DFT results

Al2CuPd (#164); EAM (force field); volume per atom: 17.4 A^3/atom
O2Si (#33), [001] axis strained uniaxially by +1.6%; non-SCC DFTB (tight binding); volume per atom: 14.1 A^3/atom; vs measured: unstrained O2Si (P3221): volume 12.54 Å³/atom (diffraction)
cubic perovskite O3PbSn, 4 GPa; LDA; theoretical band-gap energy: 1.72 eV; vs measured: O3PbSn (Fd-3m) at ambient pressure: band gap 2.8 eV (powder, UV-vis diffuse reflectance)
GaLiO2 (#74); MACE-MPA-0 (machine-learned potential); volume per atom: 8.9 A^3/atom; vs measured: GaLiO2 (Pna21): volume 10.75 Å³/atom (diffraction)
AlN2Sc (#123); r2SCAN; elastic constant C33: 409.9 GPa; elastic constant C44: 217.8 GPa
K2BiNbO6 (P4/mmm); PET-OMat-S (machine-learned potential); polycrystalline shear modulus in the Voigt-Reuss-Hill approximation: 85.77 GPa; Young's modulus (Voigt–Reuss–Hill average): 204.3 GPa; elastic constant C11: 291.7 GPa; elastic constant C12: 31.35 GPa; elastic constant C13: 23.43 GPa; elastic constant C33: 255.1 GPa
Ge2STe (Cm), -2.25% biaxial strain in the (100) plane, other dimensions held; PBE0@PBE (remark: doubtful: the step to a band edge, which was taken from another method's bands, may not hold here); theoretical band-gap energy: 0.98 eV
BaCaO6Ti2 (#99), (001) in-plane biaxial strain of +3%; HSEsol; theoretical E_g (direct): 3.648 eV
Ag3K5 (#156); PBE; unit-cell parameter a: 4.728 Å; mass density: 2.059 g/cm^3; mean nearest-neighbor separation: 3.408 Å
chalcopyrite LiInS2 (I-42d); SCAN; hole conductivity effective mass (directional harmonic mean): 0.613 m₀
AlCo8Ta3 (#12); PBE; enthalpy of formation: -0.30 eV per atom
SSe5Sn3 (#146), (0001) in-plane biaxial strain of -1.5%; PET-OMAD-S+D3(BJ) (machine-learned potential); E_strain: 3.189 meV/atom; average of the two in-plane principal stresses (tension taken as positive): -1.520 GPa
B2 MnNi (#221); PBEsol; enthalpy of formation: 0.05 eV per atom
AlCo2Ta (#123); MACE-MPA-0 (machine-learned potential) (remark: doubtful: it relaxed to a cell whose proportions differ from the given one's by over 8%); enthalpy of formation: -0.40 eV per atom
BaO2STi (#25), (010) in-plane biaxial strain of -2.4%; PBEsol; theoretical band-gap energy: 1.51 eV
GaP; r2SCAN (remark: without LO-TO splitting); highest optical phonon frequency at Γ: 362 1/cm; vs measured: highest zone-centre phonon 364.2 cm⁻¹ (far-infrared ellipsometry)